| Compound | Space group | Functional | Remark | Result | experiment |
|---|---|---|---|---|---|
| rubidium chlorate (RbClO3) | R3m | HSE06 hybrid DFT | - | volume 19 Å³ per atom | volume = 17.51 Å³/atom (diffraction) |
| half-Heusler HfPdSn | - | PET-MAD (a learned potential that was trained on r²SCAN), at its own relaxed structure and not DFT's | - | formation energy -0.8 eV per atom | - |
| PbF2 | Fm-3m | SCAN | without LO-TO splitting | highest zone-center phonon 254 cm⁻¹ | highest zone-centre phonon = 257 cm⁻¹ (300 K, Raman scattering) |
| TmAu3 | Pmmn | SCAN | - | volume 19 Å³ per atom | volume = 18.83 Å³/atom (diffraction) |
| ThCr2Si2-type BaPd2As2 | - | DFT-LDA | - | volume 20 Å³ per atom | - |
| Ru2Ge3 | P-4c2 | revPBE | - | formation energy -0.3 eV per atom | - |
| vysotskite (palladium monosulfide) | - | RPBE | - | formation energy -0.3 eV per atom | formation enthalpy = -75 kJ/mol |
| hedenbergite (CaFeSi2O6) | - | PBEsol, at 300 K with vibrations, on the crystal relaxed again in that | - | volume 11 Å³ per atom | volume = 11.27 Å³/atom (diffraction) |
| neodymium ditelluride (NdTe2) | P4/nmm | MS2 | - | volume 30 Å³ per atom | volume = 29.30 Å³/atom (diffraction) |
| cubic lanthanum sesquioxide | Ia-3 | DFT (PBE) | - | lattice constant a 11.404 Å | a = 11.4 Å (powder) |
| β-cobalt monoaluminide | - | r²SCAN, Reuss's bound at 300 K | - | bulk modulus 165 GPa | bulk modulus = 162 GPa (CsCl type) |
| CuFeS2 | I-42d | optB88-vdW | - | volume 18 Å³ per atom | volume = 18.22 Å³/atom (diffraction) |